Formula & Space group & System & Theory & Remark & Result & experimental value \\
\hline
Sn$_2$SSe & Pmn2$_1$, orthorhombic & - & LDA & - & calculated bandgap 0.48 eV & - \\
In$_2$GaAlS$_6$ (indium gallium aluminum sulfide) & P$\bar{6}$m2, hexagonal & at 2 GPa & GGA-PBEsol & - & a 3.917 angstrom; unit cell dimension c 15.19 angstrom; ρ$_{calc}$ 4.268 g cm⁻³; average nearest-neighbor distance ⟨d$_{NN}$⟩ 2.410 angstrom; shortest bond length from Ga to its first coordination sphere 2.262 angstrom; longest Ga–neighbour distance in the first coordination sphere 2.477 angstrom & - \\
In$_3$Ga$_3$N$_4$As$_2$ & Cm, monoclinic & +3% biaxial strain in the (001) plane, other dimensions held & PET-OMat-S (machine-learned potential) & - & E(ε) − E(0) 11.97 meV atom⁻¹; average in-plane stress (tensile positive) 2.532 GPa & - \\
graphite (C) & P6$_3$/mmc, hexagonal & +0.5% biaxial strain in the (0001) plane & r²SCAN+rVV10 & - & E(ε) − E(0) 1.422 meV atom⁻¹; average in-plane stress (tensile positive) 6.345 GPa & - \\
TiNbV$_2$N$_4$ (titanium niobium vanadium nitride) & P3m1, trigonal & -4.5% biaxial strain in the (0001) plane, other dimensions held & GGA-PBEsol & - & density of states within about 0.2 eV of the Fermi energy 0.442 states/eV per atom; E(ε) − E(0) 102.7 meV atom⁻¹; average in-plane stress (tensile positive) -38.12 GPa & - \\
Mg$_2$CdZnO$_4$ (magnesium cadmium zinc oxide) & P4mm, tetragonal & - & PBE+D2 & - & calculated bandgap 0.42 eV & - \\
MgNb2Se6 & P42/mnm & - & GGA-PBEsol & - & density of states within about 0.4 eV of the Fermi energy 0.377 states/eV per atom & - \\
Y$_2$BiSbO$_7$ & Imma, orthorhombic & +5.4% shear strain between [001] and [010] & GGA-PBE & - & electron effective mass m* 0.74 m_e & - \\
Tl$_4$SnS$_4$ (thallium tin sulfide) & P$\bar{4}$3m, cubic & - & PBE0@PBE & - & calculated bandgap 2.32 eV & Tl4SnS4 (P21/c): band gap = 2.0 eV \\
Hf3Ru3BiAs2 & P3 & +4.5% biaxial strain in the (0001) plane & GGA-PBEsol & - & V/N 17.7 Å^3/atom & - \\
AuVOSe & Pmm2, orthorhombic & - & WC & - & magnetization M 0.17 Bohr magnetons per atom & - \\
AgScTe$_2$ (silver scandium telluride) & P$\bar{4}$m2, tetragonal & at 1 GPa & GGA-PBE & - & V/N 33.7 Å^3/atom & - \\
NbMoCN & P3m1, trigonal & P3m1 order with 62% unlike pairs & SevenNet-l3i5 (machine-learned potential) & - & formation enthalpy -0.44 eV per atom & - \\
In$_2$ClI & Amm2, orthorhombic & +3.6% biaxial strain in the (001) plane & HSE & - & calculated bandgap 1.77 eV & - \\
ZrVTa$_2$Si$_2$ (zirconium vanadium tantalum silicide) & Amm2, orthorhombic & at 6 GPa & r²SCAN & - & a 4.406 angstrom; b-axis length 3.513 angstrom; unit cell dimension c 12.21 angstrom; ρ$_{calc}$ 9.847 g cm⁻³; average nearest-neighbor distance ⟨d$_{NN}$⟩ 2.563 angstrom; ⟨d⟩ from the V site to its 12 NNs 2.845 angstrom & - \\
Au$_2$Bi$_2$PNCl$_2$ & R3m, rhombohedral & at 1.5 GPa & rVV10 & - & a 3.957 angstrom; unit cell dimension c 42.55 angstrom; ρ$_{calc}$ 8.009 g cm⁻³; average nearest-neighbor distance ⟨d$_{NN}$⟩ 2.503 angstrom & - \\
LaRu2As2 & I4/mmm & - & LDA & - & calculated bandgap 0.00 eV & band gap = 0 eV (a metal, no gap) \\
Ta$_2$VC$_2$Si & I4mm, tetragonal & on the lattice of Ta2NbC2Si & GGA-PBEsol & doubtful & intraband plasma energy for polarisation parallel to the c axis 0.808 eV; c-axis resistivity–mean free path product 185.1 10⁻¹⁶ Ω m² & - \\
lacunar spinel V$_4$GeS$_8$ & - & - & GGA-PBE & - & V/N 17.6 Å^3/atom & - \\
HfGeTi$_2$O$_8$ & P2, monoclinic & -1.2% biaxial strain in the (001) plane & GGA-PBEsol & - & calculated bandgap 2.92 eV & - \\
Pb$_2$RuTaO$_6$ (lead ruthenium tantalum oxide) & P4/mmm, tetragonal & - & GGA-PBEsol & - & V/N 12.7 Å^3/atom & - \\
CuSn$_2$ZnO$_4$ (copper tin zinc oxide) & P4/nmm, tetragonal & - & rVV10 & - & magnetization M 0.02 Bohr magnetons per atom & - \\
CdS & P63mc & - & GGA-PBEsol & - & V/N 24.8 Å^3/atom & CdS (F-43m): volume = 24.81 Å³/atom (diffraction) \\
6H-SiC & P6$_3$mc, hexagonal & - & LAK & - & V/N 10.4 Å^3/atom & volume = 10.36 Å³/atom (6-layer polytype, diffraction) \\
InSbTe$_3$ & - & two-dimensional (2D) nanosheet, -1% biaxial strain in its plane & GGA-PBEsol & doubtful & EA 4.55 eV & - \\
HfVN$_2$ (hafnium vanadium nitride) & P$\bar{6}$m2, hexagonal & - & PET-OMAD-S (machine-learned potential) & - & shear modulus (VRH average) 142.3 GPa; Young's modulus E in the Hill approximation 364.1 GPa; elastic tensor component C$_{11}$ 489.6 GPa; elastic tensor component C$_{12}$ 171.2 GPa; elastic tensor component C$_{13}$ 157.1 GPa; elastic tensor component C$_{33}$ 524.4 GPa & - \\
Fe$_3$Co$_{10}$Pt intermetallic & P3m1, trigonal & -2% biaxial strain in the (0001) plane & GGA-PBEsol & - & V/N 10.7 Å^3/atom & - \\
Co$_7$Cu$_3$ intermetallic & P3m1, trigonal & - & GGA-PBE & - & formation enthalpy 0.07 eV per atom & - \\
Li$_2$MgTl intermetallic & Fm$\bar{3}$m, cubic & - & PET-OMat-S (machine-learned potential) & - & V/N 19.2 Å^3/atom & volume = 19.68 Å³/atom (diffraction) \\
MnVSi$_2$ (manganese vanadium silicide) & P2$_1$, monoclinic & -3.6% uniaxial strain along [010], other dimensions held & MACE-MPA-0 (machine-learned potential) & - & E(ε) − E(0) 15.88 meV atom⁻¹; σ (uniaxial, tension positive) -11.84 GPa & - \\
ZrSiC$_2$ & P3m1, trigonal & - & SevenNet-0 (machine-learned potential) & - & V/N 13.3 Å^3/atom & - \\
YSc$_2$N$_3$ (yttrium scandium nitride) & I4/mmm, tetragonal & +2.4% biaxial strain in the (001) plane & r²SCAN & - & a 3.380 angstrom; unit cell dimension c 13.74 angstrom; ρ$_{calc}$ 4.671 g cm⁻³; average nearest-neighbor distance ⟨d$_{NN}$⟩ 2.222 angstrom; shortest bond length from Y to its first coordination sphere 2.372 angstrom; longest Y–neighbour distance in the first coordination sphere 2.390 angstrom & - \\